F6ORa4 (space group No. 137) | DFT (r2SCAN) | volume per atom: 24 Å³ per atom
Ge2MgO7Sr2 (space group No. 113) | DFT (r2SCAN) | volume per atom: 15 Å³ per atom
V8O15 (space group P-1) | DFT (r2SCAN) | volume per atom: 10 Å³ per atom; vs observed: volume = 9.90 Å³/atom (diffraction)
half-Heusler PtSnTi (space group No. 216) | r²SCAN+rVV10 | volume per atom: 20 Å³ per atom; vs observed: volume = 19.48 Å³/atom (diffraction)
N6Sc8Zr (space group No. 148) | DFT (r2SCAN) | volume per atom: 14 Å³ per atom
N6ScTi5 (space group No. 12) | DFT (r2SCAN) | volume per atom: 10 Å³ per atom
AlLa3MgO8Sr (space group No. 38) | hybrid DFT (HSE06) | volume per atom: 13 Å³ per atom
AgBa6Rh2 (space group No. 12) | r²SCAN+rVV10 | volume per atom: 44 Å³ per atom